SiGe (R-3m), (0001)-plane biaxial strain: -2% by Tersoff (force field) -> volume 21 Å³/atom
Si3GeC2 (Cc), (001)-plane biaxial strain: -1.2% by CHGNet 0.3.0 (machine-learned potential) -> volume 13 Å³/atom
rock-salt cesium chloride by LDA -> volume 38 Å³/atom [measured: volume = 43.24 Å³/atom (diffraction)]
SnSiC2 (P-4m2), +1.6% uniaxial strain parallel to [100] by PET-MAD-S 1.6 (machine-learned potential) -> volume 13 Å³/atom